DFT results

face-centered cubic platinum
functional: optB86b-vdW
elastic tensor component C44: 71.50 GPa
measured: C44 = 76.5 GPa (single crystal, 300 K)

Sn3GeO8 (space group Immm)
functional: r²SCAN
a-axis lattice constant: 6.254 Å
length of lattice vector b: 6.617 Å
cell parameter along the c axis: 6.635 Å
theoretical density: 6.734 g/cm3
mean NN distance: 1.965 Å
shortest center-to-vertex distance in the Ge coordination polyhedron: 1.914 Å

PtCo2Si6 (space group Immm)
functional: GGA-PBEsol
theoretical density: 6.562 g/cm3
mean NN distance: 2.324 Å
a-axis lattice constant: 3.813 Å
length of lattice vector b: 5.593 Å
cell parameter along the c axis: 11.43 Å
mean Pt-site bond distance (CN = 8): 2.472 Å

Sn2K2H5Br (space group P4/mmm), at 1 GPa
functional: WC
remark: doubtful
density of states within about 0.2 eV of the Fermi energy: 0.095 states/eV per atom

orthorhombic yttrium chromite, +2% biaxial strain in the (100) plane, other dimensions held
functional: GGA-PBEsol
remark: not the ground state
net spin moment: 0.60 μ_B/atom

NbHf2Sr3O9 (space group P4/mmm)
functional: r²SCAN
theoretical density: 6.960 g/cm3
mean NN distance: 2.206 Å
a-axis lattice constant: 4.080 Å
cell parameter along the c axis: 12.28 Å
mean Nb-site bond distance (CN = 6): 2.034 Å

PbSiN2 (space group P3m1), +0.5% biaxial strain in the (0001) plane
functional: HSE06@PBE
theoretical min. direct gap: 1.938 eV

Co7Mn (space group P4/mmm), +2.4% biaxial strain in the (001) plane, other dimensions held
functional: GGA-PBEsol
net spin moment: 1.61 μ_B/atom

zinc-blende GaN (space group F-43m)
functional: GGA-PBE
bulk modulus: 170 GPa
measured: GaN (P63mc): bulk modulus = 180 GPa

GaInSc2Se6 (space group R3), -1% biaxial strain in the (0001) plane
functional: GLLB-SC
orientationally averaged effective hole mass (harmonic average): 0.582 m_e

yttrium tantalate (space group I-4m2)
functional: GGA-PBE
heat of formation: -3.23 eV/atom
measured: YTaO4 (M' monoclinic, P2/c): formation enthalpy = -2067 kJ/mol (powder, 298 K, oxide melt solution calorimetry with literature oxide enthalpies)

YInN2 (space group R-3m)
functional: revTPSS
orientationally averaged effective hole mass (harmonic average): 0.609 m_e